[r2SCAN] W3GeSi5 in Fmm2, #42, at a pressure of 8 GPa: maximum distance from Si to its first-shell neighbors = 2.634 Å, volumetric change = -3.254 %
[LDA] Cu2InAl3 in Fmm2, #42, shear strain of +2.25% between the [001] and [010] directions: density of electronic states g(E) within roughly 0.2 eV on either side of the Fermi level = 0.348 states/eV per atom
[LDA] silver chromium diselenide (AgCrSe2) in R3m, #160, ferromagnetic (10-10) sheets with alternating magnetization (remark: doubtful: it includes the strain energy of another functional's geometry): energy difference ΔE relative to the ferromagnetically initialised solution = 28.24 meV per Cr atom
[PBE+U] K2FeAlF7 in Imma, #74: lattice constant a = 7.634 Å, b = 10.46 Å, c-axis lattice parameter = 7.997 Å
[r2SCAN] Mo3Ga in Pm-3n, #223, keeping the V3Ga lattice: density of electronic states g(E) within roughly 0.2 eV on either side of the Fermi level = 0.342 states/eV per atom
[r2SCAN] CaCuP in P63/mmc, #194, -1.5% [0001] uniaxial strain: lattice constant a = 4.021 Å, c-axis lattice parameter = 7.773 Å, mass density = 4.107 g/cc, mean NN distance = 2.557 Å, shortest Ca nearest-neighbour distance = 3.027 Å, maximum distance from Ca to its first-shell neighbors = 3.027 Å [experiment: unstrained CaCuP (P63/mmc): a = 4.06, c = 7.811 Å (powder XRD)]
[PET-OMAD-S (machine-learned potential)] MgCd2 in Fd-3m, #227: Hill-averaged shear modulus GH = 15.18 GPa, Young's modulus E in the Hill approximation = 41.63 GPa, c11 = 64.91 GPa, c12 = 48.17 GPa, c44 = 22.61 GPa, polycrystalline Poisson's ratio ν (Hill average) = 0.371
[PBE+D2] manganous iodide (MnI2), 2D slab, keeping the MgI2 lattice: electron affinity = 4.24 eV
[vdW-DF-cx] BaTi3O6 in P4/mmm, #123 (remark: doubtful: it includes the strain energy of another functional's geometry): formation energy = -3.01 eV/atom
[MACE-MPA-0 (machine-learned potential)] Ge5Si9 in R3m, #160: c44 = 40.18 GPa, polycrystalline Poisson's ratio ν (Hill average) = 0.259, Vickers hardness predicted by an empirical model = 6.916 GPa, polycrystalline longitudinal sound velocity = 6.417 km s⁻¹, shear sound speed (polycrystalline) = 3.660 km s⁻¹, Debye temperature (elastic) = 436.4 K
[PBE+D3(BJ)] Hf2ZrS6 in R-3, +2.25% biaxial strain in the (0001) plane, other dimensions held: mean NN distance = 2.556 Å, shortest Hf nearest-neighbour distance = 2.553 Å, maximum distance from Hf to its first-shell neighbors = 2.554 Å
[PBE] Co2PtNi in Cmmm, #65: formation energy = -0.03 eV/atom